crystal	symmetry	case	functional	calculated VBM–CBM gap [eV]	experiment
titanium dioxide	P4_2/nmc	using the HfO2 cell parameters	HSEsol	3.12	unstrained TiO2 (phase not stated): band gap 3.05 eV (above 800 K)
δ-TiH2	Fm-3m	-	LDA	0.00	band gap 0 eV (metallic, no gap)